- delafossite AgInO2 (R-3m): LDA mean atomic volume 14.3 Å³/atom [experiment: volume = 14.63 Å³/atom (diffraction)]
- anti-Ruddlesden-Popper Na4OI2: AM05 mean atomic volume 25.4 Å³/atom [experiment: volume = 24.67 Å³/atom (diffraction)]
- Si2GeSn (P3m1), at 1.5 GPa: PBEsol mean atomic volume 23.3 Å³/atom
- Mg2CdZn3O6 (P3m1), -1.6% biaxial strain in the (10-10) plane: PBEsol mean atomic volume 9.9 Å³/atom
- BiMgO3 (R-3), ε_biax = +2% in the (10-10) plane: r2SCAN mean atomic volume 13.8 Å³/atom
- AlB2AsPSb (Cm): PET-OMat-S (machine-learned potential) mean atomic volume 17.8 Å³/atom
- Pt5Se6Te4 (P3m1), at 0.5 GPa: BEEF-vdW mean atomic volume 23.5 Å³/atom
- VMgI4 (R-3m), under uniaxial strain of +3.6% in the [11-20] direction: r2SCAN+D3(BJ) mean atomic volume 34.0 Å³/atom
- Zr2N2Te (P63/mmc), at 15 gigapascals: SevenNet-0 (machine-learned potential) mean atomic volume 15.5 Å³/atom
- SnZr6Ag (P-6m2): PET-OMAD-S (machine-learned potential) mean atomic volume 21.1 Å³/atom
- Ni3In (P63/mmc), -2.4% uniaxial strain along [1-100]: HISS (remark: doubtful: the cell isn't fully relaxed) mean atomic volume 14.4 Å³/atom
- FeCoB2 (Amm2): MACE-MPA-0 (machine-learned potential) mean atomic volume 7.8 Å³/atom
- Rb2H4SeSI2 (Pmm2): r2SCAN+D3(BJ)-ATM mean atomic volume 32.2 Å³/atom
- AuNa2H5 (I4mm): PBEsol+D3 mean atomic volume 11.6 Å³/atom
- SnPdPr (P-62m): PBEsol mean atomic volume 22.2 Å³/atom [experiment: SnPdPr (Pnma): volume = 23.26 Å³/atom (diffraction)]
- In2Ca2SrAs4 (C2/m): PBEsol mean atomic volume 28.3 Å³/atom